Calculated properties

With DFT-PBE, we obtain for tetragonal WGeSi(110) surface (space group I4mm) (film 4.6 angstroms in thickness) a work function of 4.50 eV.
Calculations on a 2D form of 3R-WS₂ (space group R3m) (1L nanosheet) with DFT-r2SCAN yield a calculated minimum vertical band gap of 1.968 eV. As measured, bulk WS2 (3R, R3m) has a smallest direct gap of 2.06 eV (77 K, A exciton transition energy, exciton binding not added).
With DFT-PBE, we obtain for monoclinic ordered Sc₀.₂₅In₀.₂₅Al₀.₅N (space group Pm) a bulk modulus B of 155 GPa.
With r²SCAN+SOC, we obtain for a neutral Nb-on-Ta antisite (site 1 of 2) in Ta3NbC4 (space group Cmmm) (32-atom cell, from the pure elements) (remark: doubtful: it includes the strain energy of another functional's geometry) a ΔE_f of 0.05 eV.
With LDA+SOC, we obtain for a (111)-oriented slab of In (roughly 8 angstroms thick) a work function of 4.14 eV.
Calculations on trigonal ZrSSe (space group P-3m1) with DFT-PBE (remark: doubtful) yield a N(E) within ~0.2 eV of E_F of 0.235 states/eV per atom.
With DFT-PBE, we obtain for C substituting for N (site 1 of 2) in β-Si3N4 (space group P63/m) (1 in 16) (remark: doubtful) a net spin magnetisation per cell of 1 μ_B.
Calculations on tetragonal CsAgCl₂ (space group P4/mmm) with DFT-PBEsol yield a V/N of 31.1 Å^3/atom. Measurements on CsAgCl2 (Cmcm) find a volume of 29.84 Å³/atom (diffraction).
With HSEsol, we obtain for orthorhombic Ba₂SrHf₂TiO₉ (space group Cmmm) a calculated energy band gap of 3.98 eV.
With DFT (LDA), we obtain for monoclinic CrTaN₂ (space group Cm) (remark: not the ground state; doubtful: it includes the strain energy of another functional's geometry) an E_form of -1.01 eV/atom.
Calculations on monoclinic TaNb₂W₃C₅ (space group Cm) with DFT-PBEsol yield an average distance between Nb and its 5 nearest neighbours of 2.206 Å and an average distance between Ta and its 5 nearest neighbours of 2.165 Å.
Calculations on the (111) surface of Pd (space group Fm-3m) (6.7 Å film) with EAM (force field) yield a surface energy of 1.22 J m⁻². In experiments on Pd (fcc, Fm-3m), the mean surface energy is 2.1 J/m².
With DFT-PBE, we obtain for a neutral Si-on-Ti antisite (next to 3 Ge and 7 Si) in Ti2GeSi3 (space group C2) (36-atom cell, from the pure elements) a ΔE_f of 4.20 eV.
Calculations on a neutral O interstitial in Mo2S3Se (space group P3m1) (24-atom cell) with PBE+D3(BJ) yield a largest displacement magnitude among host-lattice atoms of 1.497 Å.
Calculations on N substituting for S (site 1 of 5) in Mg2Zn3S5 (space group Cm) (1 in 15) with DFT-r2SCAN yield a lattice parameter a of 6.633 Å, a lattice constant b of 3.849 Å, a cell length c of 15.87 Å, an average bond length at the dopant site (4 nearest neighbors) of 2.006 Å and a relative change in volume per atom of -3.483 %.
Calculations on rhombohedral TiNbC₂(10-10) surface (space group R-3m) (film 4.5 angstroms in thickness) with DFT-PBE yield a N(E) within ~0.2 eV of E_F of 0.713 states/eV per atom.
With DFT-HSE06, we obtain for tetragonal BaBiO₂Br(100) surface (space group I4mm) (film 4.1 angstroms in thickness) a calculated energy band gap of 3.77 eV.
With r²SCAN+rVV10, we obtain for rhombohedral Hf₂ZrCN (space group R3m) a N(E) within ~0.4 eV of E_F of 0.477 states/eV per atom.
Calculations on a neutral C monovacancy (V_C) in tetragonal SiC (space group I4/mmm) (32-atom supercell at +2% (001) epitaxial strain) with GFN1-xTB (tight binding) yield a N(E) within ~0.4 eV of E_F of 0.169 states/eV per atom.
Calculations on a neutral In-on-Sb antisite (In_Sb) in rhombohedral InAlSbBi (space group R3m) (28-atom cell, chemical potentials of the pure elements) with DFT-PBE yield a ΔE_f of 1.54 eV.
With PBE+D3(BJ), we obtain for a Te dopant on a Br site (Te_Br) (site 2 of 2) in monoclinic SbBr₃ (space group C2/m) (1/24 substitution) a lattice parameter a of 7.007 Å, a lattice constant b of 12.11 Å, a cell length c of 6.756 Å, an average bond length at the dopant site (2 nearest neighbors) of 2.949 Å and a relative change in volume per atom of -0.071 %.
Calculations on orthorhombic ordered K₀.₅Rb₀.₅Mg₂AsS (space group C222) with DFT-PBE (remark: doubtful) yield an ε_s of 9.7.
With DFT-r2SCAN, we obtain for half-Heusler TiCoSb(110) surface (film 8.3 angstroms in thickness) an ionization energy of 4.42 eV.
With DFT (LDA), we obtain for a (101)-oriented slab of NiCu (~8 Å slab cut parallel to the {111} planes of the cubic parent structure) (remark: doubtful) a N(E) within ~0.2 eV of E_F of 1.216 states/eV per atom.
Calculations on a neutral Sn monovacancy (V_Sn) in Hf₂CSn MAX phase (space group P6₃/mmc) (32 atoms per supercell) with LAK (remark: doubtful) yield a N(E) within ~0.4 eV of E_F of 0.389 states/eV per atom.
Calculations on rhombohedral Al₂O₃(11-20) surface (space group R3m) (film 9.1 angstroms in thickness) with DFT-PBE (remark: doubtful: it includes the strain energy of another functional's geometry) yield a surface energy of 1.45 J m⁻². When Al2O3 (phase not stated) is measured, the mean surface energy is 0.905 J/m² (polycrystal).
Calculations on a neutral Cd monovacancy (V_Cd) (site 2 of 3) in trigonal ordered Cd₀.₅Zn₀.₅O (space group P3m1) (36 atoms per supercell) with DFT-PBEsol yield an average outward displacement of the defect's nearest neighbors of 0.113 Å and a largest displacement magnitude among host-lattice atoms of 0.238 Å.
With DFT-PBEsol, we obtain for Zn substituting for Al (next to 2 As and 2 P) in Al3P2As (space group Imm2) (1 in 15) a substitution energy of 1.42 eV.
Calculations on monoclinic ordered Na₀.₅Li₀.₅YSe₂(010) surface (space group C2/m) (film 4.1 angstroms in thickness) with DFT-PBEsol yield an electron affinity χ of 2.80 eV.
Calculations on monoclinic GaNbO₄(110) surface (space group C2/m) (film 7.2 angstroms in thickness) with DFT-PBEsol yield an electron affinity χ of 3.81 eV.
Calculations on orthorhombic CoNiB(010) surface (space group Ima2) (film 7.5 angstroms in thickness) with DFT-PBE yield a surface energy of 2.71 J m⁻².
Calculations on a neutral S monovacancy (V_S) in trigonal ordered Mg₀.₅Zn₀.₅S₀.₅Se₀.₅ (space group P3m1) (36 atoms per supercell) with DFT-HSE06 yield a calculated maximum bandgap in the neighbourhood of the Fermi energy of 2.430 eV and a calculated HOMO-LUMO gap of 2.430 eV.